DFT results

[SevenNet-l3i5 (machine-learned potential)] AlAsGaN in P3m1: cell volume per atom = 16.6 Å3/atom
[Buckingham (force field)] rutile (titanium dioxide), biaxial ε∥ = -3%, (001) plane: cell volume per atom = 9.7 Å3/atom; vs measured: unstrained TiO2 (P42/mnm): volume 10.41 Å³/atom (diffraction)
[LDA] tin in P4/nmm (remark: doubtful: this method may have relaxed the cell to another structure than the given one): cell volume per atom = 25.7 Å3/atom; vs measured: Sn (I41/amd): volume 27.06 Å³/atom (298 K, diffraction)
[PBE] BaCuFTe in P4/nmm: cell volume per atom = 23.6 Å3/atom